Calculated properties

With HSEsol, we obtain for LiF2H [R-3m] (+4.5% biaxial strain in the (11-20) plane) a calculated minimum direct band gap of 10.14 eV.
Calculations on Ba2GdSbO6 [Fm-3m] with HSE yield a CBM effective mass of 0.37 m0.
With BEEF-vdW, we obtain for Cd$_{5}$Ir$_{2}$Ba [Immm] (lattice fixed to that of BaIr$_{2}$In$_{5}$) a near-Fermi-level density of states (DOS, window half-width ≈ 0.2 eV) of 0.428 states/eV per atom.
Calculations on Ga$_{3}$InN$_{3}$Sb [Cm] with GGA-PBEsol yield a volume per atom of 15.8 A^3/atom.
Calculations on CdGe$_{3}$C$_{2}$ [P3m1] with PET-OMat-S (machine-learned potential) yield a formation energy from the elements of 0.87 eV per atom.
With GGA-PBEsol, we obtain for SbBi$_{3}$ [Im$\bar{3}$m] a volume per atom of 32.3 A^3/atom.
With EAM (force field), we obtain for Cu$_{4}$AgCo$_{3}$ [Cm] (remark: without LO-TO splitting) a highest optical phonon frequency at Γ of 278 cm^-1.
In experiments on unstrained Cs2TeBr6 (Fm-3m), the optical gap is 2.2 eV (optical). Calculations on vacancy-ordered double perovskite cesium hexabromotellurate(IV) [Fm$\bar{3}$m] (+1.5% [001] uniaxial strain) with MGGAC yield a calculated energy gap of 2.70 eV.
With MACE-MPA-0 (machine-learned potential), we obtain for C15 Co$_{2}$Ta [Fd$\bar{3}$m] a formation energy from the elements of -0.22 eV per atom.
With MS-B86bl, we obtain for Sn$_{4}$Ni$_{8}$CaSr [I422] (biaxial ε$_{∥}$ = +2.4%, (110) plane) a near-Fermi-level density of states (DOS, window half-width ≈ 0.4 eV) of 0.732 states/eV per atom.
With revTPSS, we obtain for Ca$_{3}$SbBrCl$_{2}$ [P4/mmm] a CBM effective mass of 0.40 m0.
With GGA-PBEsol, we obtain for InCu$_{4}$Co [F$\bar{4}$3m] a calculated energy gap of 0.00 eV.